Computed values

rhombohedral Mg$_2$Hg$_2$SSe$_3$ (R3m) (-0.75% uniaxial strain along [1-100]) was studied in DFT-PBEsol, where its energy relative to the unstrained cell equals 0.196 meV/atom and its uniaxial stress, positive in tension equals -0.298 GPa.

Within DFT (LDA), monoclinic ZrW$_2$HfC$_4$ (C2/m) is found to have a calculated band gap of 0.0 eV.

Within PET-OMAD-S (machine-learned potential), monoclinic HfZrMo$_4$O$_{16}$ (Pm) (+0.8% biaxial strain in the (001) plane) is found to have an energy relative to the unstrained cell of 0.772 meV/atom and a mean in-plane stress, positive in tension of 0.846 GPa.

Within DFT-HSE06, tetragonal potassium hexabromostannate (I4/m) is found to have a mean electron effective mass of 0.52 electron masses.

trigonal Pb$_2$NiF$_6$ (P$\bar{3}$m1) was studied in rSCAN, where its mean electron effective mass equals 1.60 electron masses.

monoclinic Rb$_2$Au$_2$SeS$_5$ (C2) (on the lattice of K2Au2SeS5) was studied in BLYP, where its calculated smallest direct gap equals 1.653 eV.

hexagonal BaMgAu (P$\bar{6}$2m) (+3% uniaxial strain along [11-20]) was studied in DFT-r2SCAN, where its lattice constant a equals 8.250 Å, its lattice constant c equals 4.407 Å, its density equals 6.713 g/cm³, its mean distance to the nearest neighbour equals 3.044 Å, its shortest distance from Mg to its first shell of neighbours equals 2.815 Å and its longest distance from Mg to its first shell of neighbours equals 3.654 Å.

Within DFT (LDA), monoclinic Mg$_4$AuCu$_2$Al (C2/m) (+2.25% shear strain between [100] and [010]) is found to have a density of states within about 0.2 eV of the Fermi level of 0.285 states/eV per atom.

Within MS0, LaB6 (Pm-3m) (on the lattice of CaB6) is found to have a density of states within about 0.2 eV of the Fermi level of 0.127 states/eV per atom.

When NiMoO4 (P2/c) is measured, the band gap is 1.7 eV (polycrystal, 295 K, optical reflectance edge). wolframite-type nickel molybdate was studied in DFT-HSE06, where its calculated band gap equals 3.1 eV.

Within DFT-r2SCAN, trigonal InScPt$_2$Ga$_2$ (P$\bar{3}$m1) is found to have a volume of 17 Å³ per atom.

Within SG4, orthorhombic BaCaCdP$_2$ (Cmc2$_1$) is found to have a calculated smallest direct gap of 1.007 eV.

Within DFT-r2SCAN, monoclinic ordered Ga$_{0.4}$In$_{0.6}$N (C2/m) is found to have a hole mass (harmonic mean over directions) of 0.582 m_e.

TiMnAs (P-62m) was studied in PBEsol+SOC (remark: doubtful: the run may have ended in a false, metastable or unconverged electronic or spin state), where its largest spin moment on one atom equals 0.575 μB and its largest orbital moment on one atom, in size equals 0.002 μB.

Within SevenNet-l3i5 (machine-learned potential), tetragonal Mn$_2$IrNi$_3$Ga$_2$ (P$\bar{4}$m2) is found to have a lowest optical phonon at the zone centre (negative if imaginary) of 100.8 cm⁻¹.

Within r²SCANh, hexagonal SrAl$_2$P$_2$ (P6$_3$/mmc) is found to have a calculated smallest direct gap of 2.152 eV.